| Crystal | Space group | Case | Functional | Remark | Result | experimental value |
|---|---|---|---|---|---|---|
| ordered Hg₀.₄Zn₀.₆S₀.₈Se₀.₂ | R3m | (112̄0) face, 5.9 Å film | r2SCAN | - | E_vac − E_VBM 6.2 eV | - |
| ordered MgSn₀.₅Si₀.₅N₂ | I4̄ | substitutional Sb impurity at the Si site (Sb(Si)), under +3% of biaxial strain in the (001) plane, 1 in 4 | PBEsol+D3(BJ) | doubtful: it includes the strain energy of another functional's geometry | substitutional energy 5.5 eV | - |
| ordered W₀.₃₇₅Mo₀.₆₂₅N | Pm | neutral interstitial O atom (Oᵢ), 32-atom cell | r2SCAN | - | maximum host-atom displacement 0.546 Å | - |
| MgCdZn₄O₆ | Cm | - | PBE | - | me* 0.16 m_0 | - |
| MgO (magnesium monoxide) | P4₂/mnm | substitutional Cu impurity at the Mg site (Cu(Mg)), 1 in 16 | LDA | - | substitutional energy 5.3 eV | - |
| In4GaAlAs2P4 | Cm | - | PBE | - | As–neighbour distance averaged over the 4 closest atoms 2.569 Å; P–neighbour distance averaged over the 4 closest atoms 2.538 Å | - |
| CdHgSe2 | P-4m2 | neutral F interstitial, 32-atom cell | PBEsol | - | maximum host-atom displacement 0.286 Å | - |
| La₂ScInO₆ | P2₁/c | - | PBEsol | doubtful | me* 0.88 m_0 | - |
| ordered AlSe₀.₅S₀.₅ | R3m | two-dimensional (2D) nanosheet, 2 layers | PBE+D3(BJ) | - | mean nearest-neighbour distance 2.383 Å; distance between the outermost atomic planes 12.82 Å; mean interlayer spacing ⟨d⟩ 8.003 Å | - |
| ordered Sc₀.₅In₀.₅N | R3̄m | - | PET-OMat-S (machine-learned potential) | without LO-TO splitting | maximum zone-center phonon frequency (no LO-TO splitting) 600 cm⁻¹ | - |
| GaSBr | Pmmn | two-dimensional (2D) nanosheet, 2 layers | PBE0@PBE | - | EA 4.4 eV | - |
| HfZrTiN₃ | P3m1 | neutral N interstitial (Nᵢ), under +1.5% of biaxial strain in the (0001) plane, 24-atom cell | LDA | - | DOS within ~0.4 eV of EF 0.319 states/eV per atom | - |
| B1 silver monobromide | - | - | AM05 | - | volume per atom 23 Å^3/atom | volume 24.04 Å³/atom (diffraction) |
| BaCa₂As₂ | Cmc2₁ | (100) face, 9.3 Å film | WC | - | computed electronic band gap 0.6 eV | - |
| ordered Cd₀.₂₅Hg₀.₂₅Zn₀.₅Se₀.₅Te₀.₅ | Pmm2 | - | PBE | doubtful: the gap is so narrow that the bands may be inverted | me* 0.04 m_0 | - |
| WN2 | P63/mmc | (11-20) surface, 8.8 Å film | rSCAN | doubtful: it includes the strain energy of another functional's geometry | surface energy 3.7 J m⁻² | - |